compound & symmetry & system & theory & remark & result & expt. \\
\hline
monoclinic AgMgGaSe3 & No. 9 & - & r2SCAN+rVV10 & - & V/N 25 Å³/atom & - \\
monoclinic Sr2Hf3O8 & No. 12 & gap: HSE06, wavelength: 589, thickness: 500 & r2SCAN with independent particles and HSE06's gap, where absorption reaches 1 per μm & by direct transitions alone, 0.27 eV above the indirect gap & photon energy at which the absorption coefficient reaches 1 μm⁻¹ 6.22 eV & - \\
tetragonal Ti4NiBi2 & No. 140 & gap: HSE06, wavelength: 365, period: 100, width: 30, height: 150 & Meep, on r2SCAN+rVV10 & - & wire-grid extinction ratio (ER) at λ = 365 nm 34.1 dB; wire-grid transmission for the passed polarisation at 365 nm 64 % & - \\
trigonal HgGeTeO6 & No. 149 & - & HSE & - & V/N 12 Å³/atom & - \\
tetragonal Y4SiS3 & No. 139 & - & r²SCAN & - & modulus of elasticity in shear 59 GPa; modulus of elasticity 145 GPa & - \\
orthorhombic BaZn2O3 & No. 71 & - & GGA-PBEsol & - & V/N 13 Å³/atom & - \\
rhombohedral ordered Mg0.5Hg0.5Te & No. 160 & - & Boltzmann equation in r2SCAN & - & Wigner coherence term as a fraction of the total lattice thermal conductivity at 300 K (r2SCAN, Boltzmann transport) 3.94 %; κ_L anisotropy (max/min) at 300 K from the r²SCAN phonon BTE 1.53; 300 K lattice thermal conductivity (LTC) in the lowest-κ direction from r2SCAN Boltzmann transport calculations 1.33 W/(m·K); mean relative spectral width of the phonon modes at 300 K from Boltzmann transport theory at the r²SCAN level 5.44 %; κ_l,avg at T = 300 K (r²SCAN) 1.81 W/(m·K) & - \\
hexagonal YZnGa & No. 194 & - & r²SCAN & - & net spin moment 0.0 μB per atom & - \\
ilmenite-type LiAsO3 & R-3 & - & HSE & - & V/N 10 Å³/atom & volume = 9.48 Å³/atom (diffraction) \\
Sc2CuGa8 & P4/mmm & - & r2SCAN, at 300 K with vibrations & - & equilibrium volume at 300 K (r2SCAN + phonons) 17.03 Å³/atom & - \\
monoclinic K5Bi2Sb2 & No. 12 & - & r²SCAN & - & theoretical E_g 0.0 eV & - \\
orthorhombic La2Pd3Si & No. 25 & (111) slab & r²SCAN & - & E_surf 1.0 J/m^2 & - \\
orthorhombic LiBa2AlGe2 & No. 72 & - & r2SCAN+rVV10 & - & V/N 27 Å³/atom & - \\
orthorhombic TiTaSi & No. 70 & - & r²SCAN & - & E_form -0.7 eV atom⁻¹ & - \\
orthorhombic Mo2Si & No. 70 & - & isotropic Eliashberg theory in r2SCAN & - & isotropic Eliashberg T_c 0.5 K & - \\
monoclinic CrTiVTe4 & No. 8 & - & r²SCAN & - & ρ 6.26 g/cm3; energy relative to competing phases 12 meV atom⁻¹; crystal binding energy relative to isolated atoms 3.78 eV atom⁻¹; DOS(E_F) 0.31 per eV per atom & - \\
tetragonal YPt2Zn4 & No. 136 & (310) slab & r²SCAN & - & E_vac − E_F 3.9 eV & - \\
rock salt PrN & - & (100) slab & r²SCAN & - & E_surf 0.8 J/m^2 & - \\
orthorhombic CaHfO3 & Pnma & (100) surface & r²SCAN & - & E_surf 1.5 J/m^2 & - \\
Mn4Sb2O9 & P-3c1 & - & r²SCAN & - & E_form -1.8 eV atom⁻¹ & - \\
monoclinic MgScAlO4 & No. 11 & - & r2SCAN+rVV10 & - & bulk elastic modulus 168 GPa & MgScAlO4 (rhombohedral YbFe2O4-type layered, R-3m): bulk modulus = 143 GPa (300 K, high-pressure synchrotron powder XRD) \\
ZnAs2 & P21/c & - & r2SCAN+rVV10 & - & ρ 5.19 g/cm3; energy relative to competing phases -73 meV atom⁻¹; crystal binding energy relative to isolated atoms 2.80 eV atom⁻¹ & density = 5.08 g/cm³ \\
Ni9In3H2 & P-3m1 & - & r²SCAN & - & bulk elastic modulus 180 GPa & - \\
orthorhombic Sc2Pt4GaGe & No. 38 & - & r²SCAN & - & bulk elastic modulus 167 GPa & - \\
tetragonal ordered MgSn0.5Ge0.5P2 & No. 82 & - & phonons at Γ and the response to a field (r2SCAN) & - & static permittivity entered in the AMSET transport calculation 10.7; effective PO phonon energy ħω_PO 45 meV & - \\
tetragonal CuCdAuSiTe4 & No. 82 & temperature: 300 & GGA-PBEsol & without scattering by electrons & lattice thermal conductivity along the most conductive direction at 300 K from the Boltzmann transport equation with PBEsol 1.07 W/(m·K); κ_l,avg (300 K, isotopically pure, BTE, PBEsol) 1.00 W/(m·K); lattice thermal conductivity along the a axis at 300 K from the Boltzmann transport equation with the PBEsol functional 1.07 W/(m·K); κ_L along b at 300 K (BTE, PBEsol) 1.07 W/(m·K); κ_lat,c (300 K, BTE, PBEsol) 0.82 W/(m·K) & - \\
Ba2FeUO6 & Fm-3m & - & r2SCAN+U & without scattering by spins & r2SCAN+U phonon thermal conductivity in the a direction at 300 K from Boltzmann transport theory 5.16 W/(m·K); lattice contribution to the thermal conductivity along b at 300 K (Peierls–Boltzmann equation, r2SCAN with a Hubbard U correction) 5.16 W/(m·K); c-axis lattice thermal conductivity at 300 K from the Boltzmann transport equation with r2SCAN+U 5.16 W/(m·K); r2SCAN+U Boltzmann-transport lattice thermal conductivity κ_l along the highest-κ direction at 300 K 5.16 W/(m·K); r2SCAN+U BTE mean phonon thermal conductivity at 300 K neglecting phonon-isotope scattering 5.17 W/(m·K) & - \\
monoclinic NaTaO3 & No. 12 & - & r2SCAN+U & - & modulus of elasticity in shear 31.9 GPa; modulus of elasticity 85.4 GPa & - \\
monoclinic Lu4B3C4 & No. 12 & - & r²SCAN & - & V/N 13 Å³/atom & - \\
monoclinic KNiSbO4 & No. 8 & - & r2SCAN+U & - & ρ 4.66 g/cm3; energy relative to competing phases 38 meV atom⁻¹ & - \\
tetragonal ordered Mg0.2Hg0.8S & No. 119 & - & Boltzmann equation in the hybrid HSE06 & - & κ_C/(κ_P + κ_C) at 300 K (phonon BTE, HSE06) 9.74 %; ratio of maximum to minimum directional lattice thermal conductivity at 300 K from the Boltzmann transport equation with HSE06 1.46; κ_L along the lowest-κ direction at 300 K (HSE06, BTE) 1.27 W/(m·K); mean relative phonon linewidth at 300 K (HSE06) 5.6 %; mean phonon thermal conductivity at 300 K from Boltzmann transport with the HSE06 hybrid functional 1.66 W/(m·K) & - \\
tetragonal Cr3GaN & No. 115 & - & r²SCAN & - & modulus of elasticity in shear 68 GPa; modulus of elasticity 173 GPa & - \\